Simulation summary

Calculations on triclinic C12H11Cl3CoN6 (space group P-1) (at 2 GPa) with rVV10 yield an atomic volume of 11 Å³ per atom. In experiments on C12H11Cl3CoN6 (P-1) at ambient pressure, the volume is 11.87 Å³/atom (100 K, diffraction).
With DFT-HSE06, we obtain for tetragonal Al5PtCo2 (space group I4/mmm) a formation energy from the elements of -0.5 eV/atom.
With WC, we obtain for Zn2VSe4 (space group I-4) a net magnetic moment μ of 0.1 μB/atom.
Calculations on trigonal GeAs4STe6 (space group P-3m1) with r²SCAN+rVV10 yield a theoretical minimum vertical band gap of 0.448 eV.
Calculations on monoclinic TaTiSi4 (space group P2/c) (-0.75% biaxial strain in the (100) plane) with DFT-r2SCAN yield an a of 4.785 angstrom, a cell length b of 8.230 angstrom, a c-axis length of 4.880 angstrom, a crystallographic density Dx of 6.732 g/cc, a mean nearest-neighbour (NN) spacing of 2.525 angstrom and a d_min(Ta–first shell) of 2.573 angstrom.
With DFT-HSE06, we obtain for Hf3AuN (space group Pm-3m) (+2% biaxial strain in the (110) plane, other dimensions held) a theoretical E_gap of 0.0 eV.
Calculations on orthorhombic NbV2Sb (space group Ama2) with PET-MAD-S 1.6 (machine-learned potential) yield a compression modulus of 154 GPa.
With MACE-MPA-0 (machine-learned potential), we obtain for monoclinic Ba3SrMn2O6 (space group C2) an atomic volume of 18 Å³ per atom.
Calculations on tetragonal AlW8 (space group I4/mmm) with DFT-r2SCAN yield an atomic volume of 16 Å³ per atom.
With DFT-PBEsol, we obtain for monoclinic Sc4ZrO (space group C2/c) (+4.5% uniaxial strain along [100]) an atomic volume of 20 Å³ per atom.
With HSE06+D3, we obtain for rhombohedral InGaSSe (space group R3m) (+1.6% biaxial strain in the (0001) plane, other dimensions held) a mean nearest-neighbour (NN) spacing of 2.506 angstrom, a d_min(Ga–first shell) of 2.419 angstrom and a maximum first-shell bond length around gallium of 2.634 angstrom.
Calculations on FeSi2 (space group Cmce) (-3% biaxial strain in the (010) plane, other dimensions held) with DFT-PBEsol (remark: doubtful: two programs disagree under PBEsol) yield an electron effective mass of 4.06 m_e.